Simulation summary

crystal; space group; experiment; theory; cell volume per atom [Å3/atom]
aluminium monoxide; I4/mmm; -; SG4; 12.8
magnesium orthosilicate; P-3m1; Mg2SiO4 (Pnma): volume 10.34 Å³/atom (diffraction); LDA; 10.1